Simulation summary

Compound	Space group	Case	Functional	Result	expt.
trigonal Hg₂Ga₂S₃Te	P3m1, No. 156	under an applied pressure of 1 GPa	optB88-vdW	density of states N(E) averaged over approximately EF ± 0.2 eV 0.541 states/eV per atom	-
ilmenite-type magnesium metagermanate	R-3, No. 148	biaxial ε∥ = -1.5%, (10-10) plane	OFR2	atomic volume 9.5 Å³/atom	unstrained MgGeO3 (R-3): volume 9.67 Å³/atom (diffraction)
NbCuNi6	Cmmm	at 2 GPa	GGA-PBEsol	atomic volume 11.2 Å³/atom	-
Sr2ZnO3	Pnma	+1% biaxial strain in the (100) plane	GGA-PBEsol	frequency of the lowest Γ-point optical mode (negative values denote imaginary frequencies) 57.00 cm-1; average high-frequency dielectric constant 4.167; n_avg (long-wavelength limit, mean over directions) 2.041	-